DFT results

With hybrid DFT (HSE06), we obtain for CCr2N4Ti2Zr (Imm2) a maximum atom-resolved spin moment of 2.728 μ_B.
Calculations on double perovskite CrO6SbSr2 (C2/m) (parallel spins) with hybrid DFT (HSE06) yield a maximum atom-resolved spin moment of 2.820 μ_B. In the lab, CrO6SbSr2 (P-1) shows an ordered moment of 2.368 μB (for Cr, 2 K, neutron powder diffraction).
Calculations on PrRbS2 (R-3m) (biaxially strained by +0.75% in the (0001) plane) with PBEsol+U+SOC yield a maximum atom-resolved spin moment of 1.868 μ_B and a largest absolute orbital contribution to an atom's magnetic moment of 1.114 μ_B.
With CAM-B3LYP, we obtain for As2CuO6 (P-1) (ε_[010] = -1.6%, uniaxial) a maximum atom-resolved spin moment of 0.730 μ_B.
Calculations on nickel carbodiimide (Cmcm) with hybrid DFT (HSE06) yield a maximum atom-resolved spin moment of 1.563 μ_B.
Calculations on C5CuFeN6O (I4mm) with hybrid DFT (HSE06) yield a maximum atom-resolved spin moment of 0.773 μ_B and a median energy of optical transitions of 9.310 eV.
Calculations on LaMnSbO6 (P312) (+2% biaxial strain in the (0001) plane, other dimensions held) with hybrid DFT (HSE06) yield a maximum atom-resolved spin moment of 2.816 μ_B.
Calculations on Fe2O9RuSr3 (P-3m1) (biaxially strained by -0.5% in the (11-20) plane) with hybrid DFT (HSE06) yield a maximum atom-resolved spin moment of 3.947 μ_B.
Calculations on Fe3O14SbSi2Sr3 (P321) (↑↑↓ spin order) with DFT (r2SCAN) yield a maximum atom-resolved spin moment of 3.732 μ_B and a relative energy ΔE (FM start = 0) of -24.04 meV per Fe atom. As measured, Fe3O14SbSi2Sr3 (P321) has an ordered moment of 4.31 μB (for Fe, 1.8 K, neutron powder diffraction).
Calculations on MoRb4S4 (P-43m) (sheared by +2.4% between the [110] and [001] axes) with rSCAN yield a maximum atom-resolved spin moment of 1.180 μ_B.
Calculations on CsF6Ir (R-3m) (ε_[0001] = +0.75%, uniaxial) with HSEsol yield a maximum atom-resolved spin moment of 1.383 μ_B.
With DFT (PBEsol), we obtain for CrO8Rb3 (I-42m) a maximum atom-resolved spin moment of 1.100 μ_B, a spin-orbit-induced magnetic anisotropy energy (positive for an easy axis) of 0.002 meV/atom, a magnetocrystalline anisotropy energy density (positive for an easy axis) of 0.023 MJ/m³ and an orbital magnetic moment of the most magnetic element of -0.030 μ_B.
Calculations on BiFeO3 (R3m) with DFT (r2SCAN) yield a maximum atom-resolved spin moment of 4.152 μ_B. Experimentally, BiFeO3 (perovskite, R3c) has an ordered moment of 3.7 μB (for Fe, neutron diffraction).
With DFT (PBEsol), we obtain for TlCoCl3 (P63/mmc) (spins 90° spiral) a maximum atom-resolved spin moment of 2.346 μ_B and a relative energy vs. the run started with all spins parallel of 46.82 meV per Co atom.
Calculations on O4Te3U4 (I4/mmm) (ε_[001] = +4.5%, uniaxial) with hybrid DFT (HSE06) yield a maximum atom-resolved spin moment of 1.944 μ_B.
With hybrid DFT (HSE06), we obtain for BrCl5Cs2Mn (I4mm) (↑↑↓ spin order) a maximum atom-resolved spin moment of 3.294 μ_B and a relative total energy (ferromagnetic start = 0) of -1.933 meV per Mn atom.